First-principles data

* villiaumite (sodium fluoride), ε_biax = +0.8% in the (001) plane: TASK calculated band gap 10.28 eV [observed: unstrained NaF (Fm-3m): band gap 11.5 eV (approximate)]
* Sc2AuS (Cmcm): DFT (PBEsol) calculated band gap 0.00 eV
* Cs2RbMnO4 (#44), moments aligned ↑↑↓: LDA+U calculated band gap 1.92 eV
* rock-salt lead polonide: HSE03 calculated band gap 0.52 eV
* TlNO2 (P3121): RS-DDH calculated band gap 3.79 eV
* UCoGa (#189): GAM (remark: doubtful) calculated band gap 0.00 eV [observed: band gap 0 eV (ZrNiAl type, a metal, no gap)]
* HgCdSeTe (#115): PBE0-1/3 calculated band gap 1.57 eV
* In4GaScSb6 (#25): v2-sregTM calculated band gap 0.44 eV
* LiIrS2 (P-3m1): DFT (r2SCAN) calculated band gap 1.41 eV
* MnCo2Ni9 (#123): DFT-LDA calculated band gap 0.00 eV
* Ti4Ru8SnGe3 (Pm-3m): r²SCAN-L (remark: doubtful: the gap is so narrow that the bands may be crossed or inverted) calculated band gap 0.02 eV
* Co3PtPdNi7 (#69): DFT (PBEsol) calculated band gap 0.00 eV
* K2MgCl2I2 (#139): QSGW calculated band gap 6.91 eV
* W2Pb2S5Se3 (#156): hybrid DFT (HSE06) calculated band gap 0.00 eV
* Al2B3N4As (#44): TASK calculated band gap 0.00 eV
* Nb5CrN6 (C2/m): HSEsol (remark: not the ground state) calculated band gap 0.00 eV
* zinc bromide (ZnBr2) (#122): GW (G0W0@r²SCAN) calculated band gap 5.68 eV
* ThCu2As2 (#164), in the ThCu2P2 lattice: DFT (r2SCAN) calculated band gap 0.00 eV
* Zn3CdSi4As6Sb2 (P1): hybrid DFT (HSE06) calculated band gap 1.35 eV
* Li7TaO6 (#146): DD-r²SCANH calculated band gap 7.58 eV
* Ti3Cu2In3 (#189), ε_biax = +1.6% in the (0001) plane: hybrid DFT (HSE06) calculated band gap 0.00 eV
* molybdenum dioxide (MoO2) (#160): r²SCAN+D3(BJ) calculated band gap 0.67 eV
* Ba3In2O6 (I4/mmm): LAK calculated band gap 1.56 eV [observed: band gap 2.8 eV (tetragonal, powder)]
* Co2NiSn (#123): DFT (PBEsol) calculated band gap 0.00 eV
* CdY2GaO (#123): r²SCAN-L calculated band gap 0.00 eV
* GaAlPSb (#156): hybrid DFT (HSE06) calculated band gap 0.00 eV
* V2GaC MAX phase: PBEsol+DMFT calculated band gap 0.00 eV
* CdHg4Se3STe (#20), ε_biax = -2% in the (010) plane: hybrid DFT (HSE06) calculated band gap 0.00 eV
* Al6PAs5 (#146), in the Ga6PAs5 lattice: DFT (PBEsol) calculated band gap 1.63 eV
* HNiOCl (#8), moments aligned ↑↑↓: evGW@r²SCAN calculated band gap 6.11 eV
* zinc indium selenide (ZnIn2Se4) (#160), ε_biax = +3% in the (0001) plane: HSE06+D3 calculated band gap 0.72 eV [observed: unstrained ZnIn2Se4 (defect chalcopyrite, I-4): band gap 1.82 eV (298 K)]
* Ba5Ga5Sn (#187): DFT-LDA calculated band gap 0.00 eV